Cd5ZnSeS3Te2 (Cm) by GGA-PBEsol => atomic volume 27 Å³/atom
InZn2Zr3 (No. 123) by r2SCAN-L => atomic volume 20 Å³/atom
Sc2GeSnO6 (R3) by r²SCAN => atomic volume 12 Å³/atom
IrPtSi2 (No. 31) by r²SCAN => atomic volume 15 Å³/atom
AlCl6Cs2Li (No. 225) by r²SCAN => atomic volume 26 Å³/atom
ordered ZnAl1.5In0.5O4 (No. 166) by r²SCAN => atomic volume 10 Å³/atom
AsNb3 (No. 223) by HISS => atomic volume 16 Å³/atom; vs observed: AsNb3 (P42/n): volume 17.22 Å³/atom (diffraction)
BiCaLaTe (No. 160) by r²SCAN => atomic volume 35 Å³/atom